Simulation summary

| formula | space group | system | functional | computed band gap E_g [eV] | measured |
|---|---|---|---|---|---|
| CsCl-type ScRu | - | under 12 GPa | DFT (PBEsol) | 0.00 | - |
| TaNbO5 | Pmm2 | +5.4% shear strain between [010] and [100] | PBE0@PBE | 4.60 | - |
| orthorhombic Pb3Ga5 | C222, No. 21 | - | DFT (PBEsol) | 0.00 | - |
| orthorhombic TaW | Cmm2, No. 35 | - | DFT (PBE) | 0.00 | - |
| GaAlSe3 | Cm | - | HSE06@PBE | 1.36 | - |
| rhombohedral YLuO3 | R3c, No. 161 | -0.75% [11-20] uniaxial strain | PBE0 | 6.79 | - |
| normal spinel magnesium orthostannate | Fd-3m, No. 227 | - | PBE0 | 4.25 | - |
| layered hexagonal aluminium nitride | - | under 10 GPa | HSE06@PBE | 5.09 | AlN (phase not stated) at ambient pressure: band gap 6.2 eV (298 K, second group's measurement, ±0.1 eV, optical absorption) |
| α-platinic oxide | P-3m1, No. 164 | - | HSE06 hybrid DFT | 2.89 | PtO2 (P-3m1): band gap 1.3 eV (film, optical) |
| monoclinic Si5GeN8 | Cc, No. 9 | - | HSE06@PBE | 5.65 | - |
| NaAlTe2 | I4/mcm | - | DFT (PBEsol) | 1.23 | - |
| monoclinic CaBAs | C2/m, No. 12 | - | r2SCAN meta-GGA | 0.00 | - |
| tetragonal Hf2Ge | I4/mcm, No. 140 | - | optB88-vdW | 0.00 | band gap 0 eV (metallic, no gap) |
| rhombohedral Mg2LaSbO6 | R-3, No. 148 | - | HSE06@PBE | 5.21 | - |
| monoclinic In2GaAlS6 | Cm, No. 8 | - | mBJ | 2.10 | - |
| Cs2CdSnBr5Cl | Amm2 | at 6 GPa | MS2 | 0.26 | - |
| WMoO6 | P4/mmm | at 3 GPa | DFT (PBE) | 0.00 | - |
| ferroelectric lithium metaniobate | R3c, No. 161 | -0.5% [11-20] uniaxial strain | DFT (PBE) | 3.53 | unstrained LiNbO3 (R3c): optical gap 3.9 eV (single crystal) |
| monoclinic AuAg7InSn | Pm, No. 6 | - | LAK | 0.00 | - |
| monoclinic InTaN2O | C2/m, No. 12 | under 12 GPa | HSE06@PBE | 1.93 | - |
| hexagonal HfSiC2 | P63mc, No. 186 | +1.5% biaxial strain in (10-10), no Poisson relaxation | HSE06@PBE | 1.75 | - |
| trigonal BaMg2Bi2 | P-3m1, No. 164 | +1.2% [0001] uniaxial strain | DFT (PBE) | 0.70 | - |
| hexagonal TaNbC2 | P-6, No. 174 | - | rSCAN | 0.00 | - |
| Al8As7Sb | Pm | -2.4% uniaxial strain along [010] | DFT (PBEsol) | 0.93 | - |